First-principles data

crystal, space group, system, functional, volume [Å³/atom], expt.
GaAl2N3, P3m1, P3m1 order with 33% unlike pairs, PET-OMat-S (machine-learned potential), 11.0, -
rhombohedral lithium bismuth selenide LiBi₆Se₈, "R-3, rhombohedral", -, GFN1-xTB (tight binding), 25.0, -
monoclinic manganese platinum telluride Mn₃PtTe₄, "C2/m, monoclinic", magnetic ordering: ferromagnetic, GGA-PBEsol, 20.7, -
Al2PBr, P-6m2, at 2 GPa, LDA, 23.0, -
Ta2Nb4AsP5, Imm2, +2% uniaxial strain along [001], r²SCAN, 16.3, -
tetragonal lithium tin oxide LiSnO₃, "P4mm, tetragonal", -, MACE-MPA-0 (machine-learned potential), 13.8, -
GaAlAsSb, Pmm2, -, PBE+D3(BJ), 25.9, -
YbSnWO6, P4mm, -, GGA-PBEsol, 13.3, -
Zr2SnPtS8, C2/m, +2.4% biaxial strain in the (100) plane, GGA-PBE, 23.8, -
tetragonal Pt-Ga-Pb compound Pt₆GaPb, "P4/mmm, tetragonal", -, r²SCAN, 16.1, -
cubic TlZnLaMoO₆, "F-43m, cubic", -, PET-OMat-S (machine-learned potential), 13.1, -
orthorhombic cobalt platinum silicide CoPt₂Si₆, "Immm, orthorhombic", -, LDA, 14.5, -
orthorhombic barium mercury tin selenide BaHg₂SnSe₄, "I222, orthorhombic", -, GGA-PBE, 30.9, -
tetragonal magnesium acetylide (MgC₂), "I4/mmm, tetragonal", -, CHGNet 0.3.0 (machine-learned potential), 12.3, -
antifluorite lithium oxide, -, -2% (111) biaxial strain, rigid-ion Morse (force field), 8.0, unstrained Li2O (Fm-3m): volume 8.23 Å³/atom (diffraction)
InAlSb2, P3m1, -, SevenNet-0 (machine-learned potential), 33.2, -
tetragonal Mo2B, I4/mcm, -, GGA-PBEsol, 12.0, volume 12.15 Å³/atom (diffraction)
orthorhombic Pt-Ni-Al compound PtNiAl₂, "Pmn2₁, orthorhombic", +0.5% (100) biaxial strain, GGA-PBE, 14.1, -
K2WCuF6, Fm-3m, -, GGA-PBEsol, 15.0, -
orthorhombic Pt-Pd-Fe compound PtPdFe₂, "Pmmm, orthorhombic", -, PET-OMat-S (machine-learned potential), 13.9, -
orthorhombic potassium scandium hafnium oxide KScHf₂O₆, "Amm2, orthorhombic", -, MACE-MPA-0+D3(BJ) (machine-learned potential), 13.8, -
tetragonal zirconium vanadium silicide ZrVSi, "P4/nmm, tetragonal", -, GGA-PBE, 16.4, volume 16.41 Å³/atom (diffraction)
monoclinic Ta-Ti-Re compound TaTiRe₂, "P2/m, monoclinic", -1% (001) biaxial strain, PET-OMAD-S (machine-learned potential), 15.2, -
cubic iron gallium carbide Fe₃GaC, "Pm-3m, cubic", magnetic ordering: ferromagnetic, GGA-PBEsol, 10.3, -
tetragonal potassium lithium lead chloride KLiPb₂Cl₆, "P4/mmm, tetragonal", -, GGA-PBE, 36.3, -
cubic Pb₄Te₃Se, "Pm-3m, cubic", -, MACE-MPA-0 (machine-learned potential), 34.3, -
orthorhombic PNbSe₄, "Cmmm, orthorhombic", -, AM05, 22.6, -
rhombohedral Zn₄SSe₃, "R3m, rhombohedral", -, PBE+U, 22.3, -
α-AgGaO2, R-3m, -, LAK, 12.6, "AgGaO2 (Pna21): volume 13.59 Å³/atom (293 K, diffraction)"
RuSi2, Fm-3m, -, GGA-PBEsol, 14.9, -
B1 mercury telluride, -, -, GGA-PBEsol, 27.0, HgTe (F-43m): volume 34.01 Å³/atom (diffraction)
orthorhombic Ga₂In₃N₄As, "Imm2, orthorhombic", -, GGA-PBEsol, 15.7, -